Simulation summary

Calculations on SnGeSe4 (P-3m1) with PBE+D3(BJ) (remark: without LO-TO splitting) yield a maximum zone-center phonon frequency (no LO-TO splitting) of 271 cm^-1.
With EAM (force field), we obtain for Ti (P6/mmm) (+1.6% biaxial strain in the (11-20) plane) (remark: without LO-TO splitting) a maximum zone-center phonon frequency (no LO-TO splitting) of 287 cm^-1.
With PBEsol, we obtain for CuPt-ordered GaInP2 (R3m) (remark: without LO-TO splitting) a maximum zone-center phonon frequency (no LO-TO splitting) of 352 cm^-1. In the lab, GaInP2 (alloy, F-43m) shows a highest zone-centre phonon of 372 cm⁻¹ (infrared transmission).
With SevenNet-l3i5 (machine-learned potential), we obtain for Li2Pd3TeO8 (R-3m) (remark: without LO-TO splitting) a maximum zone-center phonon frequency (no LO-TO splitting) of 619 cm^-1.
Calculations on AlGaN2 (P3m1) (+2% biaxial strain in (11-20), no Poisson relaxation) with SevenNet-0 (machine-learned potential) (remark: without LO-TO splitting) yield a maximum zone-center phonon frequency (no LO-TO splitting) of 637 cm^-1.
With PET-OMat-S (machine-learned potential), we obtain for TaNiSi2 (I4/mmm) (remark: without LO-TO splitting) a maximum zone-center phonon frequency (no LO-TO splitting) of 298 cm^-1.
Calculations on Y2Al3BN6 (P3m1) with MACE-MPA-0 (machine-learned potential) (remark: without LO-TO splitting) yield a maximum zone-center phonon frequency (no LO-TO splitting) of 1026 cm^-1.
Calculations on SnSi11 (Cm) with PET-OMat-S (machine-learned potential) (remark: without LO-TO splitting) yield a maximum zone-center phonon frequency (no LO-TO splitting) of 499 cm^-1.
Calculations on HgMgSe2 (R3m) (+0.8% biaxial strain parallel to (0001)) with MACE-MPA-0 (machine-learned potential) (remark: without LO-TO splitting) yield a maximum zone-center phonon frequency (no LO-TO splitting) of 259 cm^-1.
Calculations on GeSi3C3Sn (P3m1) with PET-OMat-S (machine-learned potential) (remark: without LO-TO splitting) yield a maximum zone-center phonon frequency (no LO-TO splitting) of 786 cm^-1.
With PET-OMat-S (machine-learned potential), we obtain for In3BAs3Bi (Amm2) (remark: without LO-TO splitting) a maximum zone-center phonon frequency (no LO-TO splitting) of 541 cm^-1.
Calculations on LuTaO4 (P-4m2) with PET-OMat-S (machine-learned potential) (remark: without LO-TO splitting) yield a maximum zone-center phonon frequency (no LO-TO splitting) of 658 cm^-1.
Calculations on AlGaSb2 (P-4m2) (uniaxial strain ∥ [110]: +2%) with PBE (remark: without LO-TO splitting) yield a maximum zone-center phonon frequency (no LO-TO splitting) of 311 cm^-1.
Calculations on AlGa7Sb8 (P-4m2) with PBEsol (remark: without LO-TO splitting) yield a maximum zone-center phonon frequency (no LO-TO splitting) of 330 cm^-1.
Calculations on trigonal Te (P3121) (-2% biaxial strain in the (0001) plane) with CHGNet 0.3.0 (machine-learned potential) (remark: doubtful: it relaxed to a cell whose proportions differ from the given one's by over 8%; without LO-TO splitting) yield a maximum zone-center phonon frequency (no LO-TO splitting) of 152 cm^-1. In the lab, unstrained Te (P3221) shows a highest zone-centre phonon of 141 cm⁻¹ (Raman at room temperature).
With MACE-MPA-0 (machine-learned potential), we obtain for Nb2TaP3 (Immm) (remark: without LO-TO splitting) a maximum zone-center phonon frequency (no LO-TO splitting) of 332 cm^-1.